When the (001) surface of Ge₆Si (C2/m) (9.2 Å slab, dangling bonds saturated with H) is calculated with PBE0@PBE, the ionisation energy is 5.06 eV. When C (P63/mmc) is measured, the work function is 4.8 eV (film, 7 layers, Kelvin probe force microscopy in ultra-high vacuum). We ran DFT-LDA on a sheet of graphite (C) (P63/mmc) (2 layers) (remark: doubtful) and found that its electron work function is 4.51 eV. When the (112̄0) surface of CuPt-ordered InGaSb₂ (8.9 Å slab) is calculated with DFT-LDA, the conduction band minimum below the vacuum level is 4.11 eV. When the (100) surface of Ba₄BiSb (I4mm) (5.3 Å slab) is calculated with DFT (PBE), the γ_surf is 0.28 J/m². We ran PBE+D3(BJ) on a sheet of Bi₂ScSbSe₂Te₄ (Pm) (2 ML) (remark: doubtful) and found that its conduction band minimum below the vacuum level is 4.47 eV. In experiments on Ag (Fm-3m), the mean surface energy is 1.14 J/m² (crystal-vapour). When the (111) surface of fcc Ag (12.0 Å slab) is calculated with DFT-LDA (remark: doubtful: it includes the strain energy of another functional's geometry), the γ_surf is 1.17 J/m². We ran DFT-LDA on InGa₂Al₃N₆ (P3m1) and found that its theoretical max. energy gap near E_F is 1.355 eV and its theoretical ε(lowest unoccupied) − ε(highest occupied) is 1.355 eV. When Zn substituting for In (site 2 of 2) in In5GaN6 (P31m) (1 in 15) is calculated with r2SCAN meta-GGA, the substitution energy E_sub is 1.62 eV. When the (100) surface of SrCu₂As₂ (I4/mmm) (4.1 Å slab) is calculated with r2SCAN meta-GGA, the γ_surf is 0.87 J/m². When the (010) surface of Ni2GeSi (Pmn21) (5.3 Å film) is calculated with PET-OMat-S (machine-learned potential), the γ_surf is 1.50 J/m². When AgCuAl₂O₄ (P6̄m2) is calculated with DFT (PBE), the modulus of rigidity (Hill average) is 67.09 GPa, the Young's modulus E in the Hill approximation is 176.7 GPa, the C11 is 281.1 GPa, the C12 is 77.46 GPa and the C13 is 72.16 GPa. We ran DFT (PBE) on the (110) surface of TiIn (P4/mmm) (6.3 Å slab) (remark: doubtful: it includes the strain energy of another functional's geometry) and found that its γ_surf is 1.18 J/m². When the (110) surface of Li₃Cl₂I (I4/mmm) (5.5 Å slab) is calculated with r2SCAN meta-GGA, the conduction band minimum below the vacuum level is 1.12 eV. When a neutral Si monovacancy (V_Si) (site 1 of 2) in SiO₂ (P1̄) (36-site supercell) is calculated with DFT (PBEsol), the net magnetic moment of the simulation cell (spin only) is 4 Bohr magnetons. In the lab, LaAlO3 (R-3c) shows a volume of 11.05 Å³/atom (diffraction). We ran DFT (PBEsol) on rhombohedral LaAlO₃ and found that its average volume per atom is 10.8 A^3/atom. When the (100) surface of RuPdGe2 (P21) (14.5 Å film) is calculated with r2SCAN meta-GGA, the electronic DOS in a window of about ±0.2 eV centered on the Fermi energy is 0.258 states/eV per atom. When Ru₂Cu₃Al₅ (C2/m) is calculated with BLYP (remark: doubtful: it includes the strain energy of another functional's geometry), the E_form is -0.39 eV/atom. We ran r2SCAN meta-GGA on a neutral native P interstitial (Pᵢ) in WP (P6̄m2) (36-site supercell) and found that its largest host-atom relaxation distance is 0.332 Å. When the (100) surface of GeSiO₄ (Pmn2₁) (8.4 Å slab) is calculated with MACE-MPA-0 (machine-learned potential), the γ_surf is 1.96 J/m². When a Pt atom occupying a Pd lattice site (Pt_Pd) in PdAu₂In₃ (Cmmm) (1 in every 6 substituted) is calculated with r2SCAN meta-GGA, the electronic DOS in a window of about ±0.4 eV centered on the Fermi energy is 0.348 states/eV per atom. We ran PBEsol+D3(BJ) on the (010) surface of Cd3SeTe2 (Imm2) (20.2 Å film) (remark: doubtful: it includes the strain energy of another functional's geometry) and found that its γ_surf is 0.54 J/m². We ran DFT (PBEsol) on YInGa₃Al₃N₈ (Pm) and found that its theoretical density is 5.141 g/cm3, its nearest-neighbor distance averaged over all atoms is 1.942 Å, its lattice parameter a is 7.749 Å, its lattice parameter b is 3.257 Å, its c-axis lattice parameter is 7.764 Å and its conventional unit-cell parameter β is 92.94 deg. We ran GFN1-xTB (tight binding) on SiC (P2₁) and found that its electronic DOS in a window of about ±0.4 eV centered on the Fermi energy is 0.216 states/eV per atom. We ran EAM (force field) on TaFe₃ (Fm3̄m) and found that its modulus of rigidity (Hill average) is 71.19 GPa, its Young's modulus E in the Hill approximation is 192.7 GPa, its highest zone-center phonon frequency of the computed cell is 277.9 cm^-1, its ΔE_mix vs. Im3̄m Ta and Im3̄m Fe is -283.0 meV/atom, its Poisson's ratio ν_H in the Hill approximation is 0.353 and its polycrystalline longitudinal sound velocity is 5.120 km/s.